MgHgTe₂ (R3m) / r2SCAN+rVV10 / net moment: 0.00 μB/atom
Li2Ni4Si4O13 (P-1) / r2SCAN+U / bulk modulus: 132 GPa
TaNbTe₄ (P1) / r2SCAN+rVV10 / bulk modulus: 41 GPa
ZnAlAsSe (Pmm2) / r2SCAN+rVV10 / density: 4.53 g/cm³ / energy above competing phases: 38 meV/atom / cohesive energy: 3.47 eV/atom
neodymium monotelluride (Fm3̄m) / r²SCAN / density: 7.02 g/cm³ / energy above competing phases: -55 meV/atom / states at Fermi level: 0.56 per eV per atom; vs observed: density = 7.4 g/cm³ (cubic, theoretical density)
BaCu₉Ge₄ (I4/mcm), (114) face / r²SCAN / surface energy: 1.15 J/m2
Mg₂ZnO₃ (Immm) / G0W0 from r2SCAN (with r2SCAN's spin-orbit coupling added) / calculated least direct gap by G0W0 with spin-orbit coupling: 6.45 eV / calculated excess of the least direct gap over the band gap by G0W0 with spin-orbit coupling: 0.73 eV
Ba3H5I (Cmcm) / r2SCAN+rVV10 / volume: 21.5 Å³/atom
CuHg₂AlSe₄ (Pmn2₁) / HSE06+D3 / calculated band gap: 1.04 eV
Nd₂Co₁₃Ru₄ (R3m) / r²SCAN / shear modulus: 54 GPa / Young's modulus: 145 GPa
Sr16MgCo7Nb8O48 (R-3) / r2SCAN+U (remark: the magnetic order is undecided) / largest atomic moment: 0.98 μB / magnetisation: 0.01 T / lead of parallel spins over the best other order: 0.0 meV per magnetic atom
CdSb₂ (I4₁22), Oᵢ / the study of a defect (r2SCAN+rVV10, against HSE06's band edges) / defect's formation energy in mid-gap, under the growth that favours it: 0.89 eV / interstitial's formation energy in mid-gap, from its element: -1.60 eV
Th₃B₂N₃ (Cmmm), neutral V_N / r²SCAN / change of the net moment by a vacancy: 0.00 μB
ytterbium stannate (Fd3̄m) / r²SCAN / energy of formation: -2.64 eV/atom; vs observed: formation enthalpy = -3008 kJ/mol (drop solution calorimetry with the oxides' enthalpies)
PtTiO4 (I41md) / r²SCAN / volume: 10.7 Å³/atom
CuZn2GaS4 (I-42m) / HSE06 / complexity factor of the holes in HSE06: 1.2 / hole mass in HSE06, in the lightest direction: 0.87 mₑ / hole mass in HSE06, in the heaviest direction: 1.01 mₑ / least vertical distance from the holes' band to the next, near its edge, in HSE06: 0.04 eV / assured complexity factor of the holes in HSE06: 1.2 / assured density-of-states mass of the holes in HSE06: 1.10 mₑ
SbF5 (C2/c) / rev-vdW-DF2 / volume: 14.8 Å³/atom
BiTeSe₄ (P2/m) / r2SCAN+D3 / exfoliation energy: 23.9 meV/Å² / exfoliation energy without the dispersion term: 7.34 meV/Å²
disilver selenide (Pnma) / HSE06 / calculated least direct gap: 0.32 eV; vs observed: Ag2Se (P212121): band gap = 0.2 eV (polycrystal)
ZnGeTeO₆ (P312) / r²SCAN (remark: with most of the surface rearranged) / elongation of the equilibrium shape: 1 / flatness of the equilibrium shape: 2.16 / share of the equilibrium shape on its main form of face: 37 % / mean surface energy of the equilibrium shape: 0.995 J/m² / formation energy of a 5 nm particle: -1.341 eV per atom / sphericity of the equilibrium shape: 0.87
alpha-bismuth orthotantalate / r²SCAN / density: 9.05 g/cm³ / energy above competing phases: -31 meV/atom / cohesive energy: 5.99 eV/atom; vs observed: BiTaO4 (phase not stated): density = 9.149 g/cm³ (from XRD lattice parameters)
Lu₂RuSn₂ (C2/m) / r²SCAN / bulk modulus: 91 GPa
SrNbO₃ (Pnma), Siᵢ / r²SCAN / change of the cell's net moment with one Si atom added: 0.00 μB
Ba₂HfS₄ (I4/mmm), (001) face / r²SCAN / surface energy: 0.39 J/m2
Ga2AlAsTe3 (P2221) / r²SCAN / volume: 29.0 Å³/atom
Mn2GaO4 (Imma) / r2SCAN+U / volume: 11.0 Å³/atom
SrPdAl₆ (P4/mmm) / r²SCAN / density: 3.70 g/cm³ / energy above competing phases: -4 meV/atom / cohesive energy: 3.86 eV/atom / states at Fermi level: 0.24 per eV per atom
Sr₃Ga₂O₆ (R3̄), site: Sr2 / an estimate of Ce³⁺'s light (r2SCAN+U ΔSCF and a learned potential's force constants, scaled to measurement) (remark: in a strongly distorted host) / estimated energy of Ce³⁺'s 5d-4f emission: 2.72 eV
Li2HfTeO6 (R3), gap: HSE06 / the Bethe-Salpeter equation (on r2SCAN's bands) / binding energy of the lowest singlet exciton by the Bethe-Salpeter equation: 1.101 eV / height of the first bright exciton above the lowest singlet: 456 meV / separation of the lowest singlet from the first that isn't dark: 0.000 meV / total oscillator strength of the first bright exciton: 0.34 per nm³ / best-polarised oscillator strength of the first bright exciton: 0.5 per nm³ / height of the lowest singlet exciton above the lowest triplet: 276.1 meV
MgSc₁₆Ge₇Se₃₂ (P4̄3m) / HSEsol / net moment: 0.00 μB/atom
Ni₃In (P6₃/mmc), (0001) face / r²SCAN (remark: on (0001), nearest to Ni) / barrier to splitting adsorbed H2S in r2SCAN: 0.12 eV / transition-state energy for splitting H2S in r2SCAN: -0.732 eV
Cd₁₆Be₇SnO₂₄ (Pm) / r2SCANh / calculated band gap: 0.00 eV